Simulation summary

r²SCAN+D3(BJ)-ATM run on trigonal Hg3SeTe2 [P3m1, #156], Sb incorporated on the Te sublattice (site 3 of 4), 1/16 substitution (remark: doubtful: the moment doesn't fit the electron count, so bands are partly filled on this k-mesh) finished: calculated gap between filled and empty levels = 0.000 eV
PBEsol run on Pb3SSe2 [P-1], P substituting for Se (site 1 of 2), 1 in 8 finished: calculated gap between filled and empty levels = 0.000 eV
r²SCAN+D3(BJ)-ATM run on tetragonal Ge5La8Pt [I-4, #82], Al incorporated on the Ge sublattice (site 2 of 2), 1/10 substitution finished: calculated gap between filled and empty levels = 0.000 eV
LDA run on chalcopyrite zinc germanium arsenide finished: calculated gap between filled and empty levels = 0.033 eV
r2SCAN run on triclinic GeSi2Sn [P1, #1] finished: calculated gap between filled and empty levels = 0.019 eV
HISS run on VGeO4 [I-4] finished: calculated gap between filled and empty levels = 4.074 eV, largest spin moment on one atom = 0.812 μB
SG4 run on rhombohedral Bi2S3Sb2 [R-3m, #166] finished: calculated gap between filled and empty levels = 0.000 eV
HSE06 run on RbBrCl2 [P63/mmc], Te substituting for Br, 1 in 8 finished: calculated gap between filled and empty levels = 1.327 eV, net spin moment of the cell = 1 μB, largest spin moment on one atom = 0.611 μB
HSE06 run on rhombohedral Ag2AlF6Na [R-3, #148], neutral interstitial H, 30-atom supercell finished: calculated gap between filled and empty levels = 1.598 eV, net spin moment of the cell = 1 μB, largest spin moment on one atom = 0.221 μB
PBE0 run on triclinic copper tungstate (remark: not the ground state) finished: calculated gap between filled and empty levels = 3.698 eV, largest spin moment on one atom = 0.784 μB [experiment: ordered moment 0.67 μB (triclinic cuproscheelite, for Cu)]
r²SCAN+D3(BJ) run on Zr2Sn3S5Se5 [P1], P substituting for S (site 1 of 5), 1 in 10 finished: calculated gap between filled and empty levels = 0.000 eV
PBEsol run on tetragonal Al2SSe2 [I41md, #109], P incorporated on the S sublattice, 1/6 substitution finished: calculated gap between filled and empty levels = 0.417 eV